DFT results

Calculations on antiferrodistortive SrTiO3 with PBE+U yield a theoretical lowest direct band-gap energy E_dir of 2.249 eV. Experiment gives it a band gap of 3.26 eV (perovskite, single crystal, 3 K, optical absorption).